DFT results

HfNi2Si2 (I4/mmm) (+1.2% biaxial strain in the (001) plane) was studied in GGA-PBE, where its strain component in the direction normal to (001) equals -1.268 %.

Within GGA-PBE, ZnHgSeTe (R3m) (remark: without LO-TO splitting) is found to have an ω_max(Γ) of 163 1/cm.

BiMnS3 (C2/m) (ε_biax = +2.25% in the (010) plane, all other strains zero) was studied in r²SCAN+rVV10, where its maximum local spin moment equals 3.093 Bohr magnetons.

Hg2BiBr (R-3m) was studied in GGA-PBE, where its density equals 9.145 g/cm³, its average nearest-neighbor distance equals 3.108 Å, its length of lattice vector a equals 4.439 Å, its c-axis length equals 22.02 Å and its ⟨dNN⟩ (Bi site, 6-fold coordination) equals 3.061 Å.

Within PBE+D3(BJ), HfS2 (Pa-3) is found to have a ΔE vs. 1T structure of 242.6 meV/atom.

Within GFN1-xTB (tight binding), willemite-II Si3N4 (I-43d) (+1% biaxial strain in the (001) plane) is found to have an atomic volume of 10.5 Å³ per atom. When unstrained Si3N4 (P63/m) is measured, the volume is 10.40 Å³/atom (295 K, diffraction).

Within r²SCAN, Ti5MoN6 (C2/m) (under uniaxial strain of -3.6% in the [001] direction) is found to have an atomic volume of 9.5 Å³ per atom.

Within LDA, SnSiGe2 (P3m1) (under uniaxial strain of +3% in the [11-20] direction) is found to have a DOS near EF (about ±0.2 eV) of 0.076 states/eV per atom, a strain-induced change in total energy of 6.671 meV/atom and a uniaxial normal stress (compression negative) of 3.009 GPa.

Within GGA-PBE, AuCdSn2 (P-6m2) (25% unlike-species pairs, P-6m2 ordering) is found to have a formation energy per atom of -0.04 eV/atom.

Within SevenNet-0 (machine-learned potential), YScSi2O7 (C2/m) (C2 order with 67% unlike pairs) is found to have an atomic volume of 12.6 Å³ per atom.

Within GGA-PBE, WMoN2 (P-3m1) is found to have a formation energy per atom of -0.31 eV/atom.

cubic ZrO2 (Fm-3m) was studied in GW (G0W0 from PBE), where its theoretical lowest direct bandgap equals 5.187 eV. In the lab, ZrO2 (monoclinic, P21/c) shows a smallest direct gap of 5.3 eV (electron energy loss spectroscopy).

Within GGA-PBEsol, TaNbMoP3 (P3m1) (+2% (0001) biaxial strain) is found to have a length of lattice vector a of 3.326 Å, a c-axis length of 9.653 Å, a density of 8.307 g/cm³, an average nearest-neighbor distance of 2.496 Å, a minimum first-shell coordination distance d_min of Ta of 2.522 Å and a distance from tantalum to the furthest atom in its first coordination sphere of 2.527 Å.

KLuSn2O6 (P4/mmm) was studied in GGA-PBEsol, where its theoretical band gap equals 1.41 eV.

Within PBE+D3(BJ), SbAsP2 (P1) (shear strain of +6.75% between the [010] and [100] directions) is found to have a lowest zone-centre optic mode frequency (negative when imaginary) of 87.15 1/cm.

Within LDA, MoAlGe (P3212) (-1.2% (0001) biaxial strain) is found to have a DOS near EF (about ±0.2 eV) of 0.575 states/eV per atom.

trigonal Ti2C (R-3m) was studied in GGA-PBEsol, where its lowest zone-centre optic mode frequency (negative when imaginary) equals 273.0 1/cm.

Within GGA-PBE, BaSrZrTiO6 (Pmmm) (under uniaxial strain of -2.4% in the [010] direction) is found to have a strain-induced change in total energy of 6.373 meV/atom and a uniaxial normal stress (compression negative) of -6.044 GPa.

YZnFeO4 (R3m) was studied in PET-OMat-S (machine-learned potential) (remark: without LO-TO splitting), where its ω_max(Γ) equals 627 1/cm.

Within CHGNet 0.3.0 (machine-learned potential), fluorite-type CoSi2 (Fm-3m) (ε_biax = +2.4% in the (001) plane, all other strains zero) (remark: without LO-TO splitting) is found to have an ω_max(Γ) of 200 1/cm.

Within GGA-PBEsol, IrWO5 (Amm2) is found to have a formation energy per atom of -1.44 eV/atom.

Ti2TaVSi4 (Pmm2) was studied in PET-OMat-S (machine-learned potential) (remark: without LO-TO splitting), where its ω_max(Γ) equals 393 1/cm.

CrN (P-6m2) (+1.12% shear strain between [1-100] and [11-20]) was studied in LAK, where its DOS near EF (about ±0.2 eV) equals 0.735 states/eV per atom, its average Fermi velocity equals 3.226 10⁵ m/s, its strain-induced change in total energy equals 0.824 meV/atom and its tangential stress equals 2.858 GPa.

Al6N5Sb (Cm) was studied in r²SCAN, where its atomic volume equals 13.5 Å³ per atom.

Ba3SrRu2O9 (P-3m1) was studied in GGA-PBEsol, where its formation energy per atom equals -2.15 eV/atom.

HfPI (P3m1) was studied in PET-MAD-S 1.6+D3(BJ) (machine-learned potential) (remark: without LO-TO splitting), where its ω_max(Γ) equals 300 1/cm.

Zr4Co7Ge6 (Im-3m) was studied in revPBE, where its atomic volume equals 14.6 Å³ per atom.

Within GGA-PBEsol, löllingite-type RuAs2 (+0.8% (001) biaxial strain) is found to have a lowest zone-centre optic mode frequency (negative when imaginary) of 127.6 1/cm.

Ti5RuAlC3 (R3m) was studied in MACE-MPA-0 (machine-learned potential), where its formation energy per atom equals -0.72 eV/atom.

Within r²SCAN, Mg2SnSiO6 (R3) (-1.5% biaxial strain in the (0001) plane) is found to have a me* of 0.41 m_e.

CaF2 (Fm-3m) was studied in GGA-PBE, where its length of lattice vector a equals 5.516 Å, its density equals 3.090 g/cm³, its average nearest-neighbor distance equals 2.388 Å, its minimum first-shell coordination distance d_min of F equals 2.388 Å and its distance from fluorine to the furthest atom in its first coordination sphere equals 2.388 Å. Experimentally, it has a = 5.463 Å (fluorite type) and a density of 3190 kg/m³, or 3.19 g/cm³ (fluorite, 298 K).

Within LAK, CdInAlO4 (R3m) (ε_biax = +1.5% in the (0001) plane, all other strains zero) is found to have a theoretical lowest direct bandgap of 1.698 eV.